{"formula": "defect chalcopyrite CdGa₂Se₄", "case": "under biaxial strain of -1% in the (110) plane", "expt.": "unstrained CdGa2Se4 (I-4): band gap = 2.43 eV", "xc": "DFT-LDA", "calculated band gap [eV]": 1.24}
{"formula": "VRu₂TaO₈", "sg": "Cmm2", "case": "in the unit cell of VNb₂TaO₈", "xc": "r²SCAN", "calculated band gap [eV]": 0.00}
{"formula": "Ru2B3", "sg": "P63/mmc", "case": "-1% biaxial strain in the (0001) plane", "xc": "r²SCAN", "calculated band gap [eV]": 0.00}
{"formula": "B₂PN", "sg": "P-4m2", "xc": "r²SCAN", "calculated band gap [eV]": 0.68}